DFT results

We ran BLYP on Al5CuRu4 (P4/mmm, No. 123) (ε_[100] = +3%, uniaxial) and found that its electronic DOS in a window of about ±0.2 eV centered on the Fermi energy is 0.577 states/eV per atom.
We ran PBEsol on Co3Cr2Mn (C2/m, No. 12) (constrained to the MnPt2Co3 lattice) (remark: doubtful) and found that its electronic DOS in a window of about ±0.2 eV centered on the Fermi energy is 1.383 states/eV per atom, its spin polarisation of the electronic states near the Fermi level is -33.44 % and its maximum site-projected spin moment is 2.496 μB.
When Zn3Ga2RuLu3 (P-62m, No. 189) (constrained to the Sc3RuGa2Zn3 lattice) is calculated with LDA, the electronic DOS in a window of about ±0.2 eV centered on the Fermi energy is 0.845 states/eV per atom.
When Nb2WS4Se2 (P3m1, No. 156) (+3% (0001) biaxial strain) is calculated with rev-vdW-DF2, the electronic DOS in a window of about ±0.2 eV centered on the Fermi energy is 0.710 states/eV per atom, the E_strain is 23.62 meV per atom and the average in-plane stress (tensile positive) is 6.016 GPa.
We ran r2SCAN+rVV10 on NiW2TiSi4 (Pm, No. 6) (ε_[010] = +2.4%, uniaxial) and found that its electronic DOS in a window of about ±0.2 eV centered on the Fermi energy is 0.618 states/eV per atom, its E_strain is 2.616 meV per atom and its uniaxial tensile stress (negative in compression) is 2.520 GPa.
When CdZn7Pt (Fmm2, No. 42) is calculated with r2SCAN, the electronic DOS in a window of about ±0.2 eV centered on the Fermi energy is 0.242 states/eV per atom, the G_VRH is 24.08 GPa, the Hill-averaged Young's modulus is 67.12 GPa, the ν (Hill average) is 0.394, the aggregate compressional wave velocity VP is 3.787 km/s and the aggregate shear-wave velocity VS is 1.587 km/s.
When Zr3N (P6_322, No. 182) is calculated with PBEsol (remark: doubtful: the average over energy may be far from the value at the Fermi level itself, and can even change the other way), the electronic DOS in a window of about ±0.2 eV centered on the Fermi energy is 0.696 states/eV per atom.
We ran r2SCAN on InHgPdPt (Pmmm, No. 47) and found that its electronic DOS in a window of about ±0.2 eV centered on the Fermi energy is 0.412 states/eV per atom and its mean Fermi speed is 7.223 10⁵ m/s.
When FePd3Co2 (Pmm2, No. 25) is calculated with PBEsol, the electronic DOS in a window of about ±0.2 eV centered on the Fermi energy is 1.000 states/eV per atom, the spin polarisation of the electronic states near the Fermi level is -73.12 % and the maximum site-projected spin moment is 3.034 μB.
When MoTi3Si4 (Pm, No. 6) (-3% (001) biaxial strain) is calculated with LDA, the electronic DOS in a window of about ±0.2 eV centered on the Fermi energy is 0.580 states/eV per atom.
When ZrTi5AlAs2 (Amm2) is calculated with vdW-DF-C09, the electronic DOS in a window of about ±0.2 eV centered on the Fermi energy is 0.447 states/eV per atom.
When AlV8 (Immm, No. 71) is calculated with LDA, the electronic DOS in a window of about ±0.2 eV centered on the Fermi energy is 1.356 states/eV per atom.
When FeB (iron monoboride) (Pnma, No. 62) is calculated with AM05, the electronic DOS in a window of about ±0.2 eV centered on the Fermi energy is 0.810 states/eV per atom, the spin polarisation of the electronic states near the Fermi level is -76.58 % and the maximum site-projected spin moment is 1.173 μB. When it is measured, the ordered moment is 1.1 μB (for Fe, 4 K, magnetisation).
When NiCo7Cu2 (P3m1, No. 156) (20 GPa) is calculated with PBEsol, the electronic DOS in a window of about ±0.2 eV centered on the Fermi energy is 0.799 states/eV per atom, the spin polarisation of the electronic states near the Fermi level is -58.70 % and the maximum site-projected spin moment is 1.566 μB.
We ran r2SCAN on AuCu5 (P-62m) and found that its electronic DOS in a window of about ±0.2 eV centered on the Fermi energy is 0.299 states/eV per atom.
We ran HSE06 on Al4Nb2Lu (I4/mmm, No. 139) and found that its electronic DOS in a window of about ±0.2 eV centered on the Fermi energy is 0.300 states/eV per atom.
When Ir2Ti (Fd-3m, No. 227) is calculated with r2SCAN, the electronic DOS in a window of about ±0.2 eV centered on the Fermi energy is 1.209 states/eV per atom, the G_VRH is 128.3 GPa, the Hill-averaged Young's modulus is 332.2 GPa, the energy per atom referenced to the Cmmm structure is 432.5 meV per atom, the ν (Hill average) is 0.295 and the aggregate compressional wave velocity VP is 5.387 km/s.
We ran TM on Pt3MoTi4 (P4/mmm, No. 123) (constrained to the Ti4MoCo3 lattice) and found that its electronic DOS in a window of about ±0.2 eV centered on the Fermi energy is 1.053 states/eV per atom.
We ran r2SCAN on fluorite-type CoSi2 (Fm-3m) and found that its electronic DOS in a window of about ±0.2 eV centered on the Fermi energy is 0.322 states/eV per atom, its mean Fermi speed is 7.920 10⁵ m/s, its G_VRH is 78.04 GPa, its Hill-averaged Young's modulus is 207.1 GPa, its second-order elastic constant C11 is 270.2 GPa and its second-order elastic constant C12 is 164.1 GPa. In the lab, it shows a Young's modulus of 160 GPa, a C11 of 225 GPa (single crystal, 298 K, ultrasonic) and a C12 of 138 GPa (single crystal, 298 K, ultrasonic).
When PdCoSi2 (Pmc2_1, No. 26) is calculated with PBEsol, the electronic DOS in a window of about ±0.2 eV centered on the Fermi energy is 0.282 states/eV per atom.
When Fe3Ni2 (P4/mmm) is calculated with LDA, the electronic DOS in a window of about ±0.2 eV centered on the Fermi energy is 0.894 states/eV per atom, the spin polarisation of the electronic states near the Fermi level is 15.75 %, the maximum site-projected spin moment is 2.335 μB, the magnetocrystalline anisotropy K per atom (K > 0 for an easy axis) is 0.069 meV per atom, the Ku is 1.060 MJ/m³ and the orbital moment m_orb of the most strongly magnetic element is 0.056 μB. Measurements on Fe0.6Ni0.4 (alloy, Fm-3m) find an ordered moment of 2.44 μB (polycrystal, for Fe, 298 K, disordered, neutron scattering). Measurements on Ni0.4Fe0.6 (alloy, Fm-3m) find a magnetic anisotropy constant of 0.001 MJ/m³ (single crystal, 298 K, nominal composition).
When IrCo3CuAl3 (P4mm) is calculated with HSE06, the electronic DOS in a window of about ±0.2 eV centered on the Fermi energy is 0.137 states/eV per atom, the spin polarisation of the electronic states near the Fermi level is 37.08 % and the maximum site-projected spin moment is 2.219 μB.
When AlNiPdTi (P-6m2, No. 187) (+2% (10-10) biaxial strain) is calculated with PBEsol (remark: doubtful: the differences between the cells may be largely numerical noise or rounding), the electronic DOS in a window of about ±0.2 eV centered on the Fermi energy is 0.745 states/eV per atom.
We ran r2SCAN+rVV10 on LaAg3Al2 (P6/mmm) and found that its electronic DOS in a window of about ±0.2 eV centered on the Fermi energy is 0.488 states/eV per atom.